Calculated properties

[LDA] PbHfSe3 (Amm2): energy of formation = -0.78 eV per atom
[SCAN] PtZn7 (Fm-3m), +1.5% equibiaxial strain in (110): density of states within about 0.2 eV of the Fermi level = 0.230 states/eV per atom
[PBEsol] SrCdCu2As2 (P-3m1): energy of formation = -0.40 eV per atom
[PET-OMat-S (machine-learned potential)] MgZn4SSe4 (R3m): volume = 23.5 Å³ per atom
[PBEsol] Ca2OS (I-42d): volume = 20.0 Å³ per atom
[HSE06+D3] C3H5ClN2Se (P21/c): calculated smallest direct gap = 5.176 eV
[r2SCAN] ZrTi2MoN4 (R3m), -0.5% equibiaxial strain in (0001): lattice constant a = 3.059 Å, lattice constant c = 30.31 Å, density = 6.872 g/cm³, mean distance to the nearest neighbour = 2.148 Å, shortest distance from Zr to its first shell of neighbours = 2.236 Å, longest distance from Zr to its first shell of neighbours = 2.240 Å
[r2SCAN] RbTlAg2Te2 (P-3m1): mean electron mass = 0.10 electron masses
[OFR2] ScInCS (P2/m): density of states within about 0.2 eV of the Fermi level = 0.143 states/eV per atom
[MACE-MPA-0 (machine-learned potential)] RuAg7 (I4/mmm): volume = 17.4 Å³ per atom
[HSE06+D3(BJ)] VSnTaS6 (Cm): largest spin moment on one atom = 1.778 μB
[HSE06+D3] P (R-3m), at a pressure of 6 GPa: mean electron mass = 0.21 electron masses [experiment: P (black phosphorus, Cmce) at ambient pressure: electron mass 0.12 m_e (single crystal, cyclotron mass, field perpendicular to bc plane, 10.4 meV, cyclotron resonance)]
[r2SCAN] PbMgZnSe3 (P3m1): volume = 28.6 Å³ per atom
[r2SCAN] MnO2 (I4/m) (remark: not the ground state): volume = 11.3 Å³ per atom [experiment: volume 11.43 Å³/atom (diffraction)]
[PET-OMat-S (machine-learned potential)] Cs3FeO4 (I4/mmm): bulk modulus = 26 GPa
[GFN1-xTB (tight binding)] SnGe2 (C2221) (remark: doubtful: it relaxed to a cell whose proportions differ from the given one's by over 8%): volume = 21.7 Å³ per atom
[r2SCAN+D3(BJ)] C16H30Si2 (P-1), at a pressure of 1.5 GPa: lattice constant a = 5.910 Å, lattice constant c = 8.622 Å, density = 1.207 g/cm³, mean distance to the nearest neighbour = 1.149 Å, shortest distance from Si to its first shell of neighbours = 1.862 Å, longest distance from Si to its first shell of neighbours = 1.882 Å [experiment: C16H30Si2 (P-1): a = 6.363, b = 8.963, c = 9.157 Å (single crystal, 178 K, single-crystal X-ray diffraction, on the paper's own axes)]
[MACE-MPA-0 (machine-learned potential)] La3Mn2N3P2 (I4/mmm) (remark: without LO-TO splitting): top optical phonon = 624 cm⁻¹
[r2SCAN] BaSrAu2Si2 (P-6m2): density of states within about 0.4 eV of the Fermi level = 0.556 states/eV per atom
[PBEsol] Ru2Cu7 (Immm): energy of formation = 0.08 eV per atom
[LDA] C2As4O4Se3 (C2/c) (remark: doubtful: it includes the strain energy of another functional's geometry): energy of formation = -0.19 eV per atom
[DD-RSH-CAM] Ba2PbWO6 (C2/m), fixed Ba2CaWO6 cell: calculated band gap = 2.59 eV
[HSE06] Sc5GaN6 (C2/m): lattice constant a = 5.464 Å, lattice constant b = 9.457 Å, lattice constant c = 5.461 Å, density = 4.727 g/cm³, mean distance to the nearest neighbour = 2.219 Å, β of the conventional cell = 109.5 °
[r2SCAN-L] Ru3Ag2Co7 (P3m1) (remark: doubtful: it includes the strain energy of another functional's geometry): energy of formation = 0.25 eV per atom